DFT results

Experimentally, LaAlO3 (perovskite, R-3c) has a band gap of 5.6 eV. HSE06@PBE gives cubic LaAlO3 (Pm-3m) a computed band gap of 5.2 eV.

SCAN gives Zr2Ti3N5 (C2/m) (at 1.5 GPa) a computed band gap of 0.0 eV.

Experimentally, SiC (P63mc) has a band gap of 3.3 eV (2H, 298 K, indirect, approximate). HSE06@PBE gives 2H-SiC (wurtzite starting geometry) a computed band gap of 3.2 eV.

r2SCAN meta-GGA gives Cs2AgGaF6 (Fm-3m, No. 225) a computed band gap of 3.2 eV.

DFT (PBE) gives Ce4AuPdCu2 (Pmmm, No. 47) (at 2 gigapascals) a computed band gap of 0.0 eV.

DFT (PBEsol) predicts that MoNiGe4 (R-3m, No. 166) has a computed band gap of 0.0 eV.

DFT (PBE) predicts that HfTi3Si2Ge2 (Pm, No. 6) (ε_[100] = +1%, uniaxial) has a computed band gap of 0.0 eV.

DFT (PBE) gives K2NaCl3 (I4/mmm, No. 139) a computed band gap of 4.9 eV.

HSE06@PBE gives WMo3Se8 (Pmm2) (-1.5% biaxial strain in the (010) plane) a computed band gap of 1.4 eV.

In the lab, HfSiO4 (amorphous) at ambient pressure shows a band gap of 6.0 eV. HSE06 hybrid DFT predicts that HfSiO4 (P-421m, No. 113) (at 5 gigapascals) has a computed band gap of 4.9 eV.

DFT (PBEsol) predicts that HfZr2TiSi4 (Pmm2, No. 25) (at 12 gigapascals) has a computed band gap of 0.0 eV.

As measured, BaTiO3 (Pm-3m) has a band gap of 3.41 eV (thermal gap from high-temperature equilibrium conductivity (above 600 C), conductivity minimum vs PO2). HSE06 hybrid DFT gives cubic BaTiO3 (Pm-3m, No. 221) a computed band gap of 3.1 eV.

Experimentally, NaBiS2 (alloy, Fm-3m) has a band gap of 1.4 eV (nanostructure, optical absorption). HSE03 gives NaBiS2 (R-3m, No. 166) (ε_[11-20] = +3%, uniaxial) a computed band gap of 1.8 eV.

optB88-vdW predicts that YLu3Ni4Sb4 (P-43m, No. 215) (at 9 gigapascals) has a computed band gap of 0.3 eV.

LDA (VWN) predicts that Ta3Ti2C5 (C2/m, No. 12) (ε_[010] = +1.5%, uniaxial) has a computed band gap of 0.0 eV.

Experiment gives unstrained InGaP2 (phase not stated) a band gap of 1.8 eV. DFT (PBEsol) predicts that InGaP2 (Cm, No. 8) ((001) biaxial strain, ε = -0.5%) has a computed band gap of 0.9 eV.

In experiments on unstrained ScTlS2 (P63/mmc), the band gap is 1.51 eV (optical). optB88-vdW gives ScTlS2 (P63/mmc) (+5.4% shear strain between [0001] and [1-100]) a computed band gap of 0.8 eV.

HSE06@PBE gives Be2Cd2Se3Te (P3m1, No. 156) a computed band gap of 2.0 eV.

DFT-LDA gives TaMnPtAl (F-43m, No. 216) a computed band gap of 0.0 eV.

rev-vdW-DF2 predicts that MoCo2 (Fd-3m, No. 227) ((001) biaxial strain, ε = -2.4%) has a computed band gap of 0.0 eV.

Experimentally, CdF2 (Fm-3m) has a band gap of 8.0 eV (approximate). HSE06@PBE gives CdF2 (P42/mnm, No. 136) a computed band gap of 4.8 eV.

PBE0 gives GeZrN2 (R-3m) a computed band gap of 1.2 eV.

HSE06@PBE predicts that InAlO3 (R3c, No. 161) (ε_[1-100] = -1%, uniaxial) has a computed band gap of 4.1 eV.

In experiments on Cu3TaSe4 (P-43m), the band gap is 2.36 eV (powder, optical measurement). r2SCAN+D3(BJ) predicts that sulvanite-type Cu3TaSe4 has a computed band gap of 1.8 eV.

r2SCAN meta-GGA predicts that Al2PSb (P3m1, No. 156) has a computed band gap of 0.6 eV.

vdW-DF predicts that MnFe2Co4Ni5 (Pmmm, No. 47) (+3.6% axial strain along [001] at fixed cross-section) has a computed band gap of 0.0 eV.

LAK gives MgSnAs2 (Ima2, No. 46) a computed band gap of 0.0 eV.

In the lab, unstrained ZrO2 (P21/c) shows a band gap of 5.5 eV. HSE06@PBE predicts that monoclinic ZrO2 (P21/c, No. 14) ((010) biaxial strain, ε = -1.5%) has a computed band gap of 5.5 eV.

DFT (PBE) predicts that PdNi2GeSi2 (P4mm, No. 99) (at 4 gigapascals) has a computed band gap of 0.0 eV.

Experiment gives MoSeS (P3m1) an optical gap of 1.78 eV (film, 1 layer, 0 K, photoluminescence of the neutral exciton). GFN1-xTB (tight binding) predicts that MoSeS (C2/m, No. 12) ((100) biaxial strain, ε = -2%) (remark: doubtful: it relaxed to a cell whose proportions differ from the given one's by over 8%) has a computed band gap of 1.2 eV.

rev-vdW-DF2 predicts that ZrMo3N4 (P-3m1, No. 164) (at 3 gigapascals) has a computed band gap of 0.0 eV.

As measured, CoGe (P213) has a band gap of 0 eV (metallic, no gap). HSE03 predicts that cubic CoGe has a computed band gap of 0.0 eV.